Hf4Se (I-42d) was studied in DFT-r2SCAN, where its E_form equals -0.47 eV/atom.
Re₃Pd (No. 221) was studied in DFT-r2SCAN, where its E_form equals 0.10 eV/atom.
Y₂Zn₁₇ (No. 166) was studied in DFT-r2SCAN, where its E_form equals -0.28 eV/atom. Experiment gives it a formation enthalpy of -0.291 eV/atom (298 K, Zn vapour pressure).
GaAlN2 (P3m1) was studied in r2SCAN+rVV10, where its E_form equals -1.19 eV/atom.